Compound & Symmetry & Case & Theory & Remark & Result & expt. \\
\hline
Cu2HfGeO6 & R3 & at 4 GPa & SevenNet-l3i5+D3(BJ) (machine-learned potential) & - & mean atomic volume 10.3 Å^3/atom & - \\
ordered Cd$_{0.5}$Zn$_{0.5}$S & No. 115 & lattice fixed to that of CdZnSe$_2$ & PET-OMAD-S (machine-learned potential) & - & bulk modulus K 34 GPa & - \\
SnWO$_5$ (tin tungsten oxide) & No. 25 & at 8 gigapascals & DFT-LDA & - & mean atomic volume 13.2 Å^3/atom & - \\
SiWSe$_5$ & No. 107 & - & PET-OMAD-S (machine-learned potential) & - & mean atomic volume 39.7 Å^3/atom & - \\
Sn$_4$ZrSe$_{10}$ (tin zirconium selenide) & No. 164 & lattice fixed to that of Sn$_4$GeSe$_{10}$ & PBE+D3(BJ) & doubtful: the gap is so narrow that the bands may be inverted & electron band mass 0.37 m_e & - \\
beta-K2CO3 & C2/c & - & r2SCAN+D3(BJ) & doubtful & m$_h$* (harmonic average over directions) 4.546 m_e & - \\
HfSSe & - & sheet, biaxial strain ε$_∥$ = +0.8% & DFT (r2SCAN) & - & electron affinity 5.05 eV & - \\
HfCoNiSi$_2$ (hafnium cobalt nickel silicide) & No. 131 & - & LDA (VWN) & doubtful: it includes the strain energy of another functional's geometry & energy relative to the ordered P4/nmm structure 21.54 meV per atom & - \\
ordered PbSe$_{0.5}$Te$_{0.5}$ & No. 156 & - & PET-OMat-S (machine-learned potential) & - & mean atomic volume 40.9 Å^3/atom & - \\
NbScLaNaO$_6$ & No. 12 & +1% strain applied along the [100] axis & DFT (r2SCAN) & doubtful & m$_h$* (harmonic average over directions) 2.761 m_e & - \\
Co$_3$Au$_3$Sn$_2$ intermetallic & No. 187 & (0001)-plane biaxial strain: +1.5% & DFT (PBEsol) & - & unit-cell parameter a 5.882 angstrom; c-axis length 4.219 angstrom; crystal density 13.21 g cm⁻³; mean NN distance 2.685 angstrom; min. Sn–1NN distance 2.637 angstrom; distance from tin to the furthest atom in its first coordination sphere 2.943 angstrom & - \\
TaRu & P4/mmm & +3.6% uniaxial strain along [100], other dimensions held & MS2 & - & calculated band gap E$_g$ 0.00 eV & - \\
Ti2CoNiSi2 & P21/m & - & WC & doubtful: it includes the strain energy of another functional's geometry & enthalpy of formation -0.86 eV/atom & - \\
HfSnS4 & Cmmm & -0.8% biaxial strain in the (001) plane & DFT (PBEsol) & - & electronic density of states near the Fermi level (within about 0.2 eV) 0.082 states/eV per atom; strain energy per atom 1.232 meV per atom; average in-plane stress (tensile positive) -1.035 GPa & - \\
TiTaAl$_4$ intermetallic & No. 74 & - & SevenNet-0 (machine-learned potential) & without LO-TO splitting & highest-frequency Γ mode without LO–TO splitting 290 cm^-1 & - \\
RbKTiCl$_6$ (rubidium potassium titanium chloride) & No. 216 & -0.5% strain applied along the [001] axis & PET-OMAD-S (machine-learned potential) & - & mean atomic volume 26.3 Å^3/atom & - \\
HfNbTi$_2$O$_8$ (hafnium niobium titanium oxide) & No. 47 & at 8 gigapascals & DFT (r2SCAN) & - & distance from hafnium to the furthest atom in its first coordination sphere 2.046 angstrom; (V − V$_0$)/V$_0$ -3.114 % & - \\
ReTe$_2$ (rhenium telluride) & No. 194 & - & DFT-LDA & - & enthalpy of formation 0.18 eV/atom & - \\
cubic K3Sb & Fm-3m & at 1 GPa & PBE+D3 & - & softest optical mode frequency at q = 0 (negative if unstable) 71.54 cm^-1 & - \\
HfZrNb2N4 & Pmm2 & -1% biaxial strain in the (001) plane & DFT (r2SCAN) & - & mean atomic volume 11.1 Å^3/atom & - \\
AuHgPb$_8$ intermetallic & No. 21 & +3% biaxial strain in (010), no Poisson relaxation & MACE-MPA-0 (machine-learned potential) & - & strain energy per atom 9.280 meV per atom; average in-plane stress (tensile positive) 1.428 GPa & - \\
ordered Ga$_{0.5}$In$_{1.5}$O$_3$ & No. 6 & +2% strain applied along the [100] axis & optB88-vdW & doubtful & m$_h$* (harmonic average over directions) 2.059 m_e & - \\
SnCSi$_6$ & No. 111 & - & DFT (PBE) & - & unit-cell parameter a 5.379 angstrom; c-axis length 5.256 angstrom; crystal density 3.267 g cm⁻³; mean NN distance 2.176 angstrom; min. C–1NN distance 2.027 angstrom; distance from carbon to the furthest atom in its first coordination sphere 2.027 angstrom & - \\
MoTaNbC$_3$ (molybdenum tantalum niobium carbide) & No. 156 & - & DFT (r2SCAN) & - & mean atomic volume 10.9 Å^3/atom & - \\
rutile (TiO$_2$) & - & - & DFT (r2SCAN) & without LO-TO splitting & highest-frequency Γ mode without LO–TO splitting 812 cm^-1 & highest zone-centre phonon = 826 cm⁻¹ (rutile, Raman) \\
As$_2$SbTe$_2$S & No. 164 & - & DFT (r2SCAN) & - & crystal density 6.186 g cm⁻³; mean NN distance 2.872 angstrom; unit-cell parameter a 3.821 angstrom; c-axis length 11.86 angstrom; average As-site bond length (6 nearest neighbors) 2.776 angstrom & - \\
ZnO (zinc oxide) & - & +1.2% strain applied along the [0001] axis & CHGNet 0.3.0 (machine-learned potential) & - & mean atomic volume 12.4 Å^3/atom & unstrained ZnO (P63mc): volume = 11.90 Å³/atom (293 K, diffraction) \\
Lu$_2$SbBi & No. 166 & - & DFT (PBE) & - & calculated band gap E$_g$ 0.00 eV & - \\
zinc-blende AlP & F-43m & +0.75% shear strain between [110] and [001] & DFT (PBEsol) & doubtful & electron band mass 0.32 m_e & - \\
ordered AlTe$_{0.5}$S$_{0.5}$ & No. 69 & at 3 gigapascals & DFT (r2SCAN) & - & electronic density of states near the Fermi level (within about 0.2 eV) 0.111 states/eV per atom & - \\
BaCaHf2O6 & P4/mmm & - & DFT-LDA & - & mean atomic volume 13.5 Å^3/atom & - \\
Li$_2$VSe$_2$ (lithium vanadium selenide) & No. 115 & shear strain of +2.25% between the [001] and [100] directions & DFT (PBEsol) & - & electronic density of states near the Fermi level (within about 0.2 eV) 0.456 states/eV per atom; spin polarisation near the Fermi level 94.48 %; largest atomic spin magnetic moment 2.482 μB; strain energy per atom 0.214 meV per atom; τ$_{shear}$ 0.145 GPa & - \\